Calculations on Sc$_{6}$BiSb$_{2}$S$_{3}$ in C2/m with PBEsol yield a volume of 20.7 Å³/atom.
Calculations on Cd3Hg2S5 in R3m (-3% uniaxial strain along [0001]) with Stillinger-Weber (force field) yield a lowest optical phonon at the zone centre (negative if imaginary) of 40.82 cm⁻¹.
Calculations on Sr$_{2}$CaO$_{3}$ in P-3m1 (under biaxial strain of +1% in the (0001) plane) with GW (G₀W₀@HSE06) yield a calculated smallest direct gap of 5.960 eV.
With r2SCAN, we obtain for CuAl in Cmme a volume of 13.2 Å³/atom. Measurements on CuAl (C2/m) find a volume of 14.03 Å³/atom (diffraction).